Calculations on a sheet of Hf2ZrTiN4Br4 [Fmm2] (2 layers) with rev-vdW-DF2 yield a theoretical minimum vertical band gap of 1.181 eV.
Calculations on the (11-20) surface of Mg4SSe3 [R3m] (8.2 Å film) with HSE06 yield a theoretical minimum vertical band gap of 3.978 eV.
When bulk SiP (Cmc21) is measured, the band gap is 1.71 eV. With HSE06@PBE, we obtain for a sheet of silicon monophosphide (SiP) [#12] (3-layer) a theoretical minimum vertical band gap of 1.857 eV.
Calculations on tetragonal scheelite bismuth orthovanadate(001) (thickness t = 5.8 Å) with LDA yield a theoretical minimum vertical band gap of 2.604 eV.
Calculations on a (110) film of MgO<sub>2</sub>Zn (thickness ≈ 8 Å, indexed as {100} in the underlying cubic cell) with GLLB-SC yield a theoretical minimum vertical band gap of 4.308 eV.
Calculations on Al<sub>2</sub>NP(11-20) [#156] (thickness t = 8.6 Å) with LDA yield a theoretical minimum vertical band gap of 1.042 eV.
In experiments on HInO2 (Pmn21), the optical gap is 3.7 eV (at an unstated temperature, by diffuse reflectance, on a powder). Calculations on HInO<sub>2</sub>(100) [#31] (thickness t = 6.6 Å) with HSE06@PBE yield a theoretical minimum vertical band gap of 3.442 eV.
Experimentally, bulk Ge2SSe (alloy, Pnma) has a smallest direct gap of 1.38 eV (polarised absorption and photoreflectance). With HSE06@PBE, we obtain for a sheet of Ge<sub>2</sub>SSe [#26] (3-layer) a theoretical minimum vertical band gap of 1.640 eV.